Relaxed structures from a DFT study of Pd on Ba's site in BaTiO3 (R3m)

They can include metastable forms and reference structures, such as a clean host or a free molecule. Learned potentials proposed many of the starting structures, and made any amorphous part.

A periodic cell (Ba11O36PdTi12), relaxed in r2SCAN with forces of up to 0.24 eV/Å left:
60
Lattice="-5.6797 6.5584 -4.6628 2.8399 8.198 4.6628 5.6797 6.5584 -4.6628" pbc="T T T"
Ba 0.004 9.857 -6.973
O -2.852 9.808 -6.877
O 2.821 9.867 -6.93
O -1.447 12.3 -6.894
O -0.015 14.776 -6.892
O 1.448 17.244 -6.882
O 1.399 12.313 -6.835
Ti -0.01 13.118 -6.01
Ti -2.802 8.25 -5.838
Ba -0.006 6.544 -4.654
O 2.791 6.55 -4.607
O -1.428 9.009 -4.564
O 1.375 9.03 -4.559
O 4.241 9.063 -4.603
O -0.018 11.414 -4.575
Ba -2.836 11.49 -4.635
Ba 2.858 11.472 -4.643
O 1.477 13.989 -4.574
O 4.242 13.979 -4.564
Ba 0 16.381 -4.626
O 2.845 16.418 -4.566
O -2.942 6.605 -4.498
Ti 5.673 9.743 -3.607
Ti 0.031 9.803 -3.557
Ti 2.889 14.748 -3.55
Ti -2.797 4.863 -3.437
Ba 0.179 13.022 -2.472
Ba 0.023 3.259 -2.294
O -1.429 5.748 -2.256
Ba -2.861 8.186 -2.315
Ba 2.862 8.18 -2.344
Ba 5.706 13.103 -2.307
O 1.372 5.77 -2.236
O -0.015 8.178 -2.233
O -1.468 10.725 -2.212
O 1.457 10.652 -2.235
O 4.237 10.671 -2.227
O 2.868 13.099 -2.242
O 1.348 15.59 -2.209
O 4.261 15.607 -2.239
Ti 0.028 6.537 -1.216
Ti -2.87 11.409 -1.182
Ti 2.92 11.45 -1.204
Ti 5.746 16.302 -1.203
Pd -1.81 14.17 -0.764
Ba 0.004 9.846 0.001
O 1.412 2.552 0.103
O -0.022 4.917 0.087
O 1.435 7.392 0.084
O 4.218 7.408 0.128
O 2.838 9.833 0.097
O 1.334 12.348 0.092
O 4.251 12.31 0.098
O 7.012 12.264 0.107
O -1.508 12.368 0.16
Ti 2.83 8.197 1.093
Ti 5.754 13.149 1.068
O 1.331 9.074 2.35
O 2.753 6.625 2.492
O 4.173 9.068 2.496

A periodic cell (Ba11O36PdTi12, charge +2), relaxed in r2SCAN with forces of up to 0.19 eV/Å left:
60
Lattice="-5.6797 6.5584 -4.6628 2.8399 8.198 4.6628 5.6797 6.5584 -4.6628" pbc="T T T"
Ba -0.052 9.843 -6.93
O 2.832 9.834 -6.902
O -1.391 12.302 -6.869
O 1.439 12.294 -6.898
O 0.029 14.766 -6.865
O 1.445 17.275 -6.893
Ti 0.034 13.105 -6.008
Ti 2.655 8.276 -5.85
Ti -2.838 8.116 -5.686
O 4.526 8.732 -4.727
Ba -0.029 6.533 -4.64
O -2.815 6.573 -4.561
O -1.398 9.005 -4.591
O 1.515 8.956 -4.574
O 0.036 11.409 -4.566
Ba -2.83 11.498 -4.637
Ba 2.848 11.491 -4.649
O 1.451 13.948 -4.563
O 4.232 13.961 -4.553
Ba -0.023 16.373 -4.624
O 2.842 16.415 -4.587
O -4.151 9.108 -4.501
O -1.435 13.95 -4.501
O 1.42 18.746 -4.538
Ti 5.825 9.81 -3.539
Ti 2.815 14.677 -3.546
Ti -0.1 9.944 -3.445
Ba 2.912 8.168 -2.377
Ba -0.01 3.337 -2.347
O 2.79 3.333 -2.284
O 1.451 5.806 -2.332
Ba -2.833 8.197 -2.271
O -1.409 10.697 -2.306
O 4.181 10.66 -2.279
Ba -0.067 13.143 -2.279
O 2.796 13.126 -2.257
Ba 5.633 13.08 -2.322
O -1.37 5.775 -2.222
O 0.011 8.178 -2.222
O 1.424 10.664 -2.247
O 1.249 15.616 -2.238
O 4.238 15.587 -2.22
Ti -0.004 6.581 -1.266
Ti 2.819 11.45 -1.255
Ti -2.957 11.489 -0.991
O 6.084 14.723 -0.096
Ba -0.036 9.853 0
O -0.004 4.819 0.085
O 1.45 7.361 0.084
O 2.851 9.835 0.073
O -1.41 12.278 0.091
O 1.36 12.33 0.094
O 4.323 12.377 0.056
Ti 2.832 8.19 1.002
Ti -0.085 13.093 1.092
Ti 5.66 13.01 1.217
O 1.385 9.06 2.311
O 2.7 6.819 2.686
O 3.999 9.044 2.706
Pd 2.325 8.514 3.863

A periodic cell (Ba11O36PdTi12, charge -2), relaxed in r2SCAN with forces of up to 0.14 eV/Å left:
60
Lattice="-5.6797 6.5584 -4.6628 2.8399 8.198 4.6628 5.6797 6.5584 -4.6628" pbc="T T T"
Pd 0.239 13.281 -8.96
Ba 0 9.833 -6.978
O -2.827 9.802 -6.884
O 2.839 9.802 -6.89
O -1.421 12.294 -6.885
O 1.456 12.289 -6.86
O 0.015 14.798 -6.858
O 1.461 17.234 -6.896
Ti 0.003 13.112 -5.967
Ba -2.838 11.47 -4.66
O -2.785 6.549 -4.575
O 2.801 6.536 -4.57
Ba 0 6.557 -4.645
O -4.239 9.07 -4.581
O 4.262 9.052 -4.58
O 0 11.46 -4.569
Ba 2.851 11.48 -4.64
O 1.447 13.955 -4.567
Ba 0 16.41 -4.631
O 1.388 18.831 -4.587
O -1.386 9.033 -4.544
O 1.397 9.042 -4.544
O 4.243 13.953 -4.549
O 2.846 16.368 -4.546
Ti 0.001 9.842 -3.561
Ti 5.687 9.753 -3.573
Ti 2.831 14.76 -3.553
Ba 0.005 3.278 -2.323
Ba -2.823 8.209 -2.305
Ba 2.848 8.194 -2.322
O -2.835 13.085 -2.29
Ba -0.009 13.129 -2.317
Ba 5.694 13.116 -2.311
O -1.388 15.589 -2.283
O -1.385 5.763 -2.221
O 1.403 5.765 -2.227
O 0.008 8.181 -2.217
O -1.44 10.688 -2.23
O 1.445 10.682 -2.227
O 4.228 10.675 -2.226
O 2.842 13.097 -2.221
O 1.401 15.582 -2.232
O 4.286 15.585 -2.222
Ti 0.007 6.536 -1.218
Ti -2.849 11.55 -1.224
Ti 2.841 11.479 -1.207
Ti -0.063 16.361 -1.222
Ti 5.744 16.362 -1.232
Ba 0.002 9.843 0.011
O 0.005 4.898 0.099
O 1.448 7.393 0.102
O 4.233 7.4 0.078
O 2.84 9.822 0.098
O -1.389 12.279 0.082
O 1.394 12.314 0.099
O 4.293 12.316 0.103
Ti 2.849 8.187 1.128
Ti 5.746 13.149 1.072
Ti -0.072 13.151 1.085
O 1.383 9.039 2.374

A periodic cell (Ba11O36PdTi12, charge -1, atomic moments summing to 1 μB), relaxed in r2SCAN with forces of up to 0.14 eV/Å left:
60
Lattice="-5.6797 6.5584 -4.6628 2.8399 8.198 4.6628 5.6797 6.5584 -4.6628" pbc="T T T"
Ba -0.013 9.847 -6.992
O -2.821 9.818 -6.879
O 2.841 9.802 -6.865
O -1.404 12.301 -6.892
O 1.429 12.298 -6.889
O 0.03 14.763 -6.874
O 1.475 17.245 -6.903
Ti 0.013 13.106 -5.983
Ba -2.831 11.471 -4.654
Ba 0.006 16.395 -4.652
O -2.819 6.542 -4.581
Ba -0.012 6.548 -4.648
O 2.782 6.51 -4.564
O 1.435 9.026 -4.564
O 4.333 8.953 -4.579
O -4.225 9.06 -4.576
O 0.019 11.444 -4.571
Ba 2.86 11.478 -4.64
O -1.446 13.944 -4.569
O 1.455 13.943 -4.57
O 4.249 13.951 -4.554
O 2.851 16.376 -4.569
O 1.384 18.814 -4.58
O -1.363 9.029 -4.549
Ti 5.711 9.756 -3.587
Ti -0.008 9.85 -3.554
Ti 2.823 14.745 -3.561
Ba -0.007 3.282 -2.327
Ba -2.825 8.198 -2.324
Ba 2.865 8.179 -2.335
Ba -0.006 13.128 -2.315
Ba 5.683 13.1 -2.316
O -1.356 15.62 -2.299
O 1.401 5.749 -2.228
O -1.391 5.761 -2.224
O 0.021 8.176 -2.216
O -1.427 10.697 -2.244
O 1.445 10.671 -2.235
O 4.227 10.659 -2.24
O 2.847 13.098 -2.233
O -2.83 13.156 -2.17
O 1.418 15.588 -2.241
O 4.285 15.593 -2.229
Ti 0.001 6.54 -1.233
Ti -2.848 11.507 -1.194
Ti 2.846 11.46 -1.224
Ti -0.038 16.377 -1.238
Ti 5.637 16.412 -1.208
Ba 0.001 9.838 0.016
O -0.001 4.867 0.101
O 1.458 7.372 0.112
O 2.834 9.813 0.083
O -1.386 12.272 0.104
O 1.387 12.316 0.103
O 4.281 12.291 0.102
Ti 2.851 8.185 1.09
Ti 5.719 13.124 1.078
Ti -0.062 13.155 1.059
O 1.398 9.027 2.404
Pd 2.533 8.34 4.126

A periodic cell (Ba11O36PdTi12, charge +1, atomic moments summing to 0.9 μB), relaxed in r2SCAN with forces of up to 0.31 eV/Å left:
60
Lattice="-5.6797 6.5584 -4.6628 2.8399 8.198 4.6628 5.6797 6.5584 -4.6628" pbc="T T T"
Ba 0.026 9.85 -6.96
O -2.849 9.837 -6.906
O 2.824 9.866 -6.948
O -1.438 12.301 -6.902
O -0.007 14.776 -6.902
O 1.454 17.262 -6.889
O 1.407 12.315 -6.849
Ti 0.002 13.117 -6.015
Ti -2.76 8.304 -5.851
O 2.805 6.549 -4.615
O -3.047 6.571 -4.6
O -1.45 8.985 -4.576
O 1.372 9.025 -4.56
O 4.25 9.051 -4.609
O -0.023 11.416 -4.567
Ba -2.827 11.494 -4.616
Ba 2.853 11.46 -4.633
O 1.472 13.981 -4.562
O 4.236 13.97 -4.569
Ba 0.014 16.368 -4.635
O 2.851 16.424 -4.577
Ti 5.68 9.739 -3.616
Ti 0.065 9.823 -3.535
Ti 2.892 14.689 -3.525
Ti -2.771 4.808 -3.387
Ba 2.864 8.183 -2.357
Ba 0.125 13.042 -2.42
Ba 0.021 3.268 -2.292
O -1.448 5.759 -2.292
Ba -2.867 8.174 -2.319
O 2.856 13.116 -2.258
Ba 5.71 13.092 -2.315
O 1.372 5.773 -2.238
O -0.019 8.174 -2.232
O -1.463 10.711 -2.21
O 1.438 10.655 -2.248
O 4.225 10.677 -2.226
O 1.345 15.602 -2.217
O 4.271 15.598 -2.239
O -2.834 13.236 -2.111
Ti 0.045 6.538 -1.21
Ti 2.921 11.459 -1.196
Ti 5.755 16.253 -1.178
Ti -2.854 11.33 -1.139
Pd -1.925 14.24 -0.695
Ba 0.005 9.833 0.01
Ba 2.842 14.737 0.012
O 1.413 2.549 0.089
O -0.027 4.92 0.07
O 1.441 7.385 0.095
O 4.214 7.422 0.124
O 2.839 9.849 0.085
O 1.331 12.348 0.082
O 4.251 12.308 0.079
O 7.022 12.274 0.096
O -1.535 12.408 0.156
Ti 2.836 8.24 1.067
Ti 5.77 13.131 1.078
O 1.347 9.059 2.358
O 4.15 9.075 2.505

A periodic cell (Ba11O36PdTi12), relaxed in r2SCAN with forces of up to 0.24 eV/Å left:
60
Lattice="-5.6797 6.5584 -4.6628 2.8399 8.198 4.6628 5.6797 6.5584 -4.6628" pbc="T T T"
O -2.779 9.845 -6.975
Ba 0.001 9.847 -6.965
O -1.258 12.246 -7.017
O 0.159 14.689 -7.009
O 2.891 9.808 -6.928
O 1.563 12.247 -6.919
Ti 2.789 8.259 -5.816
Ti -2.988 8.145 -5.746
Ti 0.03 13.12 -5.722
O 4.408 8.966 -4.672
O -4.128 9.056 -4.654
O -1.293 13.888 -4.698
O 1.475 18.762 -4.663
O -2.744 6.558 -4.606
Ba 0.024 6.584 -4.604
O -1.316 9.036 -4.594
O 1.536 8.984 -4.611
Ba -2.827 11.507 -4.632
O 0.068 11.463 -4.63
Ba 2.864 11.469 -4.588
O 1.487 13.915 -4.615
O 2.906 16.333 -4.585
Ba 0.005 16.397 -4.623
Pd 4.7 7.161 -3.755
Ti -2.969 5.001 -3.486
Ti -0.091 9.866 -3.464
Ti 2.79 14.836 -3.453
Ti 2.781 4.858 -3.424
Ti 5.727 9.942 -3.426
Ba -0.006 3.275 -2.272
O 1.542 5.735 -2.322
O -1.322 5.755 -2.252
Ba -2.832 8.22 -2.296
O 0.037 8.191 -2.258
O -4.197 10.65 -2.303
O -1.333 10.648 -2.32
O 4.371 10.594 -2.325
O -2.781 13.082 -2.299
Ba -0.008 13.142 -2.275
O 2.909 13.084 -2.25
Ba 5.704 13.152 -2.268
O 1.498 15.539 -2.31
O -1.34 15.585 -2.293
O 4.321 15.574 -2.255
O 1.492 10.694 -2.246
Ba 2.701 8.304 -2.127
Ti -0.089 6.59 -1.119
Ti -2.875 11.649 -1.105
Ti 2.756 11.565 -1.112
O -1.338 7.339 0.041
Ba -0.005 9.858 0.045
O 1.497 12.295 0.039
O 5.838 14.71 -0.011
O 0.063 4.893 0.05
O 1.501 7.381 0.097
O 2.911 9.824 0.093
O -1.351 12.274 0.058
O 4.335 12.315 0.06
Ti 2.738 8.27 1.288
O 1.458 9.023 2.313

A periodic cell (Ba11O36PdTi12, charge -1, atomic moments summing to 1 μB), relaxed in r2SCAN with forces of up to 0.18 eV/Å left:
60
Lattice="-5.6797 6.5584 -4.6628 2.8399 8.198 4.6628 5.6797 6.5584 -4.6628" pbc="T T T"
Ba -0.019 9.855 -6.947
O -1.461 12.303 -6.852
O 1.375 12.314 -6.852
O -2.871 9.801 -6.84
O 2.798 9.823 -6.847
O 1.425 17.244 -6.847
Ti -0.031 13.079 -5.921
Ti -2.842 8.21 -5.834
Ba -0.024 6.557 -4.608
Ba 2.808 11.477 -4.618
O -2.817 6.53 -4.528
O 2.783 6.545 -4.547
O -1.455 9.027 -4.542
O 1.346 9.047 -4.525
O 4.227 9.057 -4.546
O -0.04 11.473 -4.547
O 1.415 13.965 -4.536
O 4.201 13.965 -4.525
O 2.807 16.393 -4.535
O 1.371 18.858 -4.531
Ti 5.636 9.716 -3.537
Ti -0.018 9.813 -3.502
Ti 2.813 14.747 -3.52
Ba -0.017 3.272 -2.288
Ba -2.879 8.182 -2.293
Ba 2.813 8.185 -2.298
Ba -0.034 13.122 -2.292
Ba 5.672 13.111 -2.283
O -1.426 5.759 -2.19
O 1.363 5.767 -2.207
O -0.041 8.208 -2.214
O 5.637 8.227 -2.183
O -1.487 10.692 -2.212
O 1.402 10.681 -2.213
O 4.19 10.682 -2.204
O -2.875 13.141 -2.165
O 2.808 13.102 -2.201
O -1.459 15.584 -2.184
O 1.357 15.594 -2.204
O 4.227 15.595 -2.2
Ti -0.028 6.499 -1.179
Ti -2.872 11.464 -1.163
Ti 2.826 11.478 -1.181
Ti 5.681 16.38 -1.215
Pd -2.637 14.695 -0.536
Ba -0.026 9.837 0.034
O 1.358 2.465 0.13
O -0.027 4.915 0.111
Ba 2.807 4.912 0.058
O 1.413 7.389 0.123
O 4.19 7.403 0.131
O 2.81 9.822 0.121
Ba 5.639 9.844 0.067
O -1.401 12.264 0.127
O 1.373 12.313 0.139
O 4.262 12.317 0.124
Ti 2.805 8.192 1.121
Ti -0.065 13.128 1.104
Ti 5.72 13.168 1.096
O 1.311 9.066 2.387

A periodic cell (Ba11O36PdTi12, charge -1, atomic moments summing to 1 μB), relaxed in r2SCAN with forces of up to 0.13 eV/Å left:
60
Lattice="-5.6797 6.5584 -4.6628 2.8399 8.198 4.6628 5.6797 6.5584 -4.6628" pbc="T T T"
O -2.842 9.801 -6.928
O 2.827 9.833 -6.945
O -1.446 12.288 -6.913
O 1.383 12.293 -6.91
O -0.017 14.755 -6.912
O 1.44 17.22 -6.914
Ti -0.033 13.105 -5.999
Ba 2.821 11.469 -4.675
O -2.894 6.536 -4.601
O 2.803 6.547 -4.613
O -1.428 9.013 -4.597
O 1.366 9.035 -4.582
O 4.241 9.053 -4.611
O -0.028 11.444 -4.589
O 1.428 13.943 -4.59
O 4.22 13.94 -4.587
O 2.826 16.355 -4.575
Ti -0.024 9.827 -3.602
Ti 5.653 9.76 -3.618
Ti 2.819 14.741 -3.596
Ba -2.862 8.183 -2.356
Ba 2.833 8.174 -2.364
Ba 5.684 13.097 -2.351
Ba 2.83 18.028 -2.352
O -1.42 5.739 -2.265
O 1.376 5.749 -2.266
O -0.019 8.157 -2.256
O -1.458 10.661 -2.262
O 1.429 10.665 -2.256
O 4.215 10.658 -2.258
O -2.846 13.073 -2.31
Ba -0.014 13.109 -2.342
O -1.417 15.582 -2.299
O 1.38 15.577 -2.255
O 2.83 13.081 -2.247
O 4.285 15.588 -2.249
Ti -0.009 6.526 -1.263
Ti -2.86 11.511 -1.268
Ti 2.834 11.453 -1.254
Ti -0.021 16.387 -1.264
Ti 5.729 16.31 -1.235
Pd -2.224 14.704 -0.121
O 1.388 2.486 0.049
Ba 2.814 4.906 -0.021
Ba -0.019 9.814 -0.025
Ba 5.668 9.834 -0.014
O 7.063 12.289 0.049
Ba 2.816 14.738 -0.014
O -0.019 4.879 0.075
O 1.425 7.383 0.066
O 4.216 7.391 0.052
O 2.821 9.808 0.07
O -1.41 12.271 0.064
O 1.377 12.309 0.077
O 4.289 12.311 0.072
Ti 5.733 13.129 1.037
Ti 2.841 8.174 1.084
Ti -0.029 13.024 1.115
Ba 2.844 11.453 2.315
O 1.373 9.033 2.371

A periodic cell (Ba11O36PdTi12, charge -2), relaxed in r2SCAN with forces of up to 0.17 eV/Å left:
60
Lattice="-5.6797 6.5584 -4.6628 2.8399 8.198 4.6628 5.6797 6.5584 -4.6628" pbc="T T T"
Pd -0.038 13.183 -8.877
Ba 0.001 9.831 -6.973
O -2.834 9.795 -6.879
O 2.835 9.796 -6.885
O -1.448 12.28 -6.866
O 1.444 12.286 -6.87
O 0.004 14.802 -6.859
O 1.46 17.232 -6.893
Ti -0.003 13.11 -5.959
Ba -2.844 11.466 -4.656
O -2.798 6.545 -4.573
O 2.798 6.54 -4.567
Ba 0 6.551 -4.641
O -4.251 9.053 -4.578
O 4.252 9.057 -4.576
O -0.001 11.459 -4.568
Ba 2.849 11.477 -4.642
O 1.44 13.953 -4.571
O 1.39 18.829 -4.583
O -1.391 9.031 -4.542
O 1.389 9.04 -4.54
O 4.239 13.95 -4.545
O 2.841 16.365 -4.542
Ti 5.683 9.745 -3.576
Ti -0.005 9.839 -3.555
Ti 2.83 14.755 -3.552
Ba 0.003 3.277 -2.32
Ba -2.831 8.2 -2.31
Ba 2.84 8.198 -2.315
O -2.837 13.084 -2.288
Ba -0.014 13.126 -2.312
Ba 5.689 13.113 -2.307
O -1.387 15.587 -2.288
O -1.392 5.762 -2.218
O 1.394 5.765 -2.226
O 0.002 8.18 -2.214
O -1.445 10.686 -2.229
O 1.442 10.682 -2.223
O 4.224 10.678 -2.225
O 2.836 13.098 -2.222
O 1.396 15.579 -2.228
O 4.284 15.582 -2.22
Ti 0.001 6.534 -1.216
Ti -2.85 11.547 -1.22
Ti 2.844 11.478 -1.204
Ti -0.068 16.357 -1.226
Ti 5.745 16.358 -1.227
Ba -0.002 9.842 0.012
Ba 5.676 9.855 0.031
O 0.007 4.896 0.102
O 1.444 7.392 0.104
O 4.231 7.399 0.078
O 2.837 9.822 0.098
O -1.387 12.271 0.086
O 1.39 12.318 0.106
O 4.288 12.315 0.103
Ti 2.847 8.186 1.133
Ti -0.075 13.151 1.081
Ti 5.75 13.153 1.083
O 1.386 9.035 2.376

A periodic cell (Ba11O36PdTi12, charge -2), relaxed in r2SCAN with forces of up to 0.14 eV/Å left:
60
Lattice="-5.6797 6.5584 -4.6628 2.8399 8.198 4.6628 5.6797 6.5584 -4.6628" pbc="T T T"
Ba -0.004 9.841 -6.997
O -2.829 9.801 -6.906
O 2.832 9.803 -6.903
O -1.418 12.295 -6.888
O 1.417 12.298 -6.89
O 0.003 14.764 -6.898
O 1.464 17.229 -6.902
Ti -0.001 13.117 -5.973
Ba -0.002 6.55 -4.658
Ba 2.844 11.48 -4.661
O -2.796 6.538 -4.587
O 2.798 6.533 -4.581
O -1.396 9.027 -4.568
O 1.397 9.033 -4.568
O 4.264 9.069 -4.592
O 0.002 11.45 -4.579
O 1.451 13.953 -4.578
O 4.24 13.953 -4.566
O 2.846 16.373 -4.564
O 1.386 18.837 -4.601
Ti -0.008 9.838 -3.568
Ti 5.683 9.757 -3.595
Ti 2.835 14.769 -3.555
Ba -2.845 8.193 -2.336
Ba 2.847 8.183 -2.337
O -2.832 13.077 -2.301
Ba -0.008 13.121 -2.336
Ba 5.686 13.111 -2.325
O -1.384 15.59 -2.294
O 1.401 15.58 -2.251
O -1.392 5.755 -2.228
O 1.393 5.758 -2.234
O 0.004 8.181 -2.234
O -1.434 10.671 -2.247
O 1.444 10.67 -2.24
O 4.222 10.668 -2.24
O 2.838 13.087 -2.241
O 4.278 15.585 -2.24
Ti -0.001 6.545 -1.228
Ti -2.842 11.537 -1.231
Ti 2.847 11.469 -1.218
Ti -0.062 16.367 -1.229
Ti 5.733 16.364 -1.229
Ba 2.837 4.914 -0.004
Ba -0.001 9.835 0.005
Ba 5.675 9.84 -0.001
O 1.423 2.51 0.06
O 0.001 4.894 0.09
O 1.442 7.397 0.092
O 4.231 7.403 0.071
O 2.832 9.823 0.087
O -1.383 12.277 0.069
O 1.387 12.313 0.09
O 4.287 12.312 0.091
Ti 2.846 8.186 1.132
Ti -0.069 13.148 1.067
Ti 5.748 13.144 1.07
Ba 2.84 11.473 2.325
O 1.389 9.034 2.378
Pd 2.832 8.221 4.444

A periodic cell (Ba11O36PdTi12, charge -2), relaxed in r2SCAN:
60
Lattice="-5.6797 6.5584 -4.6628 2.8399 8.198 4.6628 5.6797 6.5584 -4.6628" pbc="T T T"
Ba 0.004 9.841 -6.991
O -2.824 9.804 -6.894
O 2.833 9.812 -6.892
O -1.419 12.29 -6.884
O 1.423 12.299 -6.881
O 0.007 14.765 -6.89
O 1.456 17.225 -6.896
Ti -0.003 13.113 -5.968
Ba -0.001 6.553 -4.652
Ba 0.001 16.396 -4.652
O -2.799 6.538 -4.575
O 2.803 6.531 -4.574
O -1.387 9.025 -4.559
O 1.399 9.03 -4.557
O -4.25 9.065 -4.594
O 4.266 9.057 -4.582
Ba -2.839 11.473 -4.649
O 0.002 11.451 -4.571
Ba 2.843 11.477 -4.644
O 1.446 13.95 -4.574
O 4.243 13.951 -4.562
O 2.846 16.366 -4.559
O 1.392 18.83 -4.59
Ti -0.007 9.834 -3.557
Ti 5.685 9.751 -3.587
Ti 2.834 14.764 -3.552
Ba -0.003 3.282 -2.326
Ba -2.849 8.201 -2.332
Ba 2.855 8.188 -2.328
O -2.83 13.078 -2.285
Ba -0.008 13.122 -2.323
Ba 5.691 13.104 -2.317
O -1.376 15.597 -2.289
O -1.392 5.762 -2.224
O 1.398 5.754 -2.233
O 0.007 8.176 -2.23
O -1.43 10.67 -2.241
O 1.445 10.672 -2.232
O 4.233 10.669 -2.233
O 2.843 13.088 -2.232
O 1.407 15.575 -2.243
O 4.277 15.579 -2.234
Ti 0.003 6.537 -1.218
Ti -2.847 11.533 -1.222
Ti 2.845 11.464 -1.213
Ti -0.053 16.369 -1.221
Ti 5.721 16.371 -1.223
Ba 0.003 9.839 0.01
O 0.004 4.896 0.097
O 1.448 7.389 0.094
O 4.235 7.4 0.076
O 2.843 9.825 0.09
O -1.386 12.274 0.08
O 1.39 12.317 0.095
O 4.29 12.309 0.098
Ti 2.844 8.189 1.14
Ti -0.069 13.144 1.074
Ti 5.746 13.144 1.077
O 1.381 9.041 2.373
Pd 2.773 8.26 4.351

A periodic cell (Ba25O78PdTi26), relaxed in r2SCAN with forces of up to 0.13 eV/Å left:
130
Lattice="-2.8399 11.4772 -4.6628 -8.5196 -1.6396 -9.3255 -5.6797 6.5584 9.3255" pbc="T T T"
O -9.915 4.138 -11.563
O -9.945 9.021 -11.486
Ti -11.365 9.834 -10.663
O -8.531 3.289 -9.25
Ba -8.53 8.201 -9.285
O -9.965 5.756 -9.226
O -11.375 8.157 -9.215
O -12.812 10.659 -9.234
O -9.904 10.696 -9.215
O -7.113 10.67 -9.224
O -14.194 13.064 -9.244
Ti -8.524 1.541 -8.27
Ti -11.355 6.563 -8.238
Ti -8.499 11.477 -8.239
Ba -8.526 4.909 -6.99
Ba -11.345 9.826 -7.007
Ba -5.662 9.848 -6.964
O -8.526 0.015 -6.898
O -9.98 2.474 -6.903
O -7.069 2.492 -6.878
O -11.37 4.886 -6.882
O -5.677 4.904 -6.888
O -12.808 7.392 -6.882
O -9.913 7.388 -6.877
O -7.118 7.39 -6.883
O -8.516 9.812 -6.89
O -12.729 12.29 -6.888
O -9.946 12.305 -6.878
Ti -11.349 3.263 -5.927
Ti -5.685 3.274 -5.913
Ti -8.492 8.21 -5.892
Ti -11.306 13.091 -5.892
Ba -8.496 1.624 -4.67
Ba -11.341 6.544 -4.651
O -5.67 1.628 -4.555
O -9.885 4.112 -4.576
O -7.103 4.118 -4.553
O -4.221 4.13 -4.561
Ba -5.682 6.563 -4.641
O -12.757 9.035 -4.561
O -9.972 9.035 -4.554
O -7.087 9.041 -4.561
O -4.327 8.973 -4.561
Ba -14.195 11.476 -4.649
O -11.362 11.46 -4.556
Ba -8.497 11.473 -4.648
O -5.708 11.47 -4.597
O -9.942 13.939 -4.551
O -12.859 13.98 -4.55
O -8.512 6.532 -4.542
O -15.692 13.999 -4.488
Ti -8.475 4.922 -3.573
Ti -11.352 9.841 -3.577
Ti -5.6 9.88 -3.612
Ti -2.833 4.867 -3.543
Ti -14.159 14.713 -3.435
Ba -11.181 3.168 -2.448
Ba -5.663 13.104 -2.356
Ba -5.65 3.27 -2.307
O -2.834 3.295 -2.252
Ba -14.198 8.179 -2.307
Ba -8.491 8.214 -2.329
Ba -2.852 8.215 -2.316
O -14.207 13.131 -2.252
Ba -11.354 13.11 -2.308
O -4.233 0.846 -2.228
O -8.494 3.239 -2.221
O -10.006 5.738 -2.205
O -7.094 5.744 -2.225
O -12.855 5.787 -2.158
O -4.288 5.757 -2.23
O -11.365 8.162 -2.234
O -5.688 8.156 -2.207
O -12.81 10.684 -2.23
O -9.928 10.669 -2.222
O -7.138 10.69 -2.216
O -4.272 10.653 -2.226
O -8.531 13.1 -2.212
O -12.788 15.584 -2.243
Ti -2.766 1.584 -1.237
Ti -11.316 6.612 -1.186
Ti -5.673 6.559 -1.239
Ti -14.207 11.415 -1.203
Ti -8.515 11.479 -1.244
Pd -13.138 4.313 -0.764
Ba -8.516 4.907 0.013
Ba -2.844 4.915 0.003
Ba -5.679 9.825 0
Ba -11.366 9.857 0.019
Ba -8.508 14.751 0.026
O -4.308 2.49 0.122
O -1.42 2.513 0.063
O -5.702 4.889 0.113
O -9.941 7.379 0.09
O -7.145 7.386 0.117
O -4.247 7.382 0.112
O -12.776 7.474 0.096
O -8.53 9.802 0.111
O -12.76 12.324 0.101
O -9.972 12.32 0.115
O -7.084 12.301 0.117
O -11.368 14.738 0.107
O -11.444 4.96 0.177
Ti -5.673 3.275 1.096
Ti -8.513 8.209 1.104
Ti -11.369 13.118 1.091
Ti -5.661 13.077 1.074
Ba -11.392 6.56 2.347
Ba -5.678 6.551 2.341
Ba -8.521 11.476 2.347
O -4.256 4.115 2.44
O -8.537 6.524 2.437
O -9.961 9.032 2.427
O -7.084 9.027 2.433
O -5.683 11.454 2.432
O -9.909 13.967 2.432
O -7.15 4.113 2.45
O -7.132 13.996 2.457
O -8.598 16.448 2.51
Ti -8.506 4.928 3.442
Ti -5.669 9.837 3.425
Ti -8.543 14.682 3.488
Ba -8.529 8.202 4.671
O -8.514 13.125 4.747
O -7.081 5.741 4.755
O -4.286 5.75 4.813
O -5.671 8.173 4.761
O -7.117 10.682 4.763
Ti -5.693 6.567 5.756
O -7.162 7.424 7.016
